DFT results

Q: What does PBEsol give for Ba2PbTiO6 (Pmm2) (uniaxial strain ε = -3.6% along [100])?
A: The volume per atom is 14.2 Å³ per atom.

Q: What does PBEsol give for cubic strontium titanate?
A: The computed minimum vertical band gap is 2.198 eV.
In experiments on it, the smallest direct gap is 3.77 eV (cubic perovskite, single crystal, 300 K, spectroscopic ellipsometry).

Q: What does PBEsol give for Co3NiGe2Si2 (Pm)?
A: The density is 7.460 g/cc, the nearest-neighbor distance averaged over all atoms is 2.280 Å, the lattice parameter along the a axis is 5.221 Å, the b lattice parameter is 3.152 Å, the unit-cell edge length c is 5.909 Å and the conventional-cell β is 90.00 degrees.

Task: estimate the LDA result for germanium dioxide (P6222) (under an applied pressure of 6 GPa).
Answer: volume per atom 14.9 Å³ per atom
As measured, GeO2 (P42/mnm) at ambient pressure has a volume of 9.26 Å³/atom (diffraction).

Task: estimate the PBEsol result for Ga2Al2GeO8 (C2/m) (under an applied pressure of 3 GPa).
Answer: volume per atom 10.1 Å³ per atom

Task: estimate the PBE result for Rb2CdHfSe4 (P-6m2).
Answer: formation energy from the elements -0.80 eV/atom

Q: What does PET-OMAD-S (machine-learned potential) give for Li3Zr2Ir3B (R3m)?
A: The elastic stiffness constant C44 is 36.94 GPa.

Q: What does PBEsol give for Mo2Re2ZnAl (Cm) (+3.6% (100) biaxial strain, out-of-plane dimension fixed)?
A: The nearest-neighbor distance averaged over all atoms is 2.677 Å, the shortest Zn–X distance (X in the first shell) is 2.760 Å and the maximum distance from Zn to its first-shell neighbors is 3.305 Å.

Q: What does r2SCAN give for CuNiInF6 (P42nm)?
A: The net magnetic moment μ is 0.23 Bohr magnetons per atom.

Q: What does PBEsol give for MnWSi2 (Amm2)?
A: The density of states N(E) averaged over approximately EF ± 0.2 eV is 0.662 states/eV per atom and the average vF is 2.611 10⁵ m/s.

Task: estimate the PBEsol result for Si3CGe2 (P3m1) (under biaxial strain of +1% in the (0001) plane).
Answer: volume per atom 17.7 Å³ per atom

Task: estimate the r2SCAN result for TaVO4 (Cmmm) (+1.6% biaxial strain in the (001) plane).
Answer: electronic density of states at the Fermi level N(EF) 0.293 states/eV per atom, electron spin polarization in an energy window around EF 100 % and largest atomic spin magnetic moment 1.842 Bohr magnetons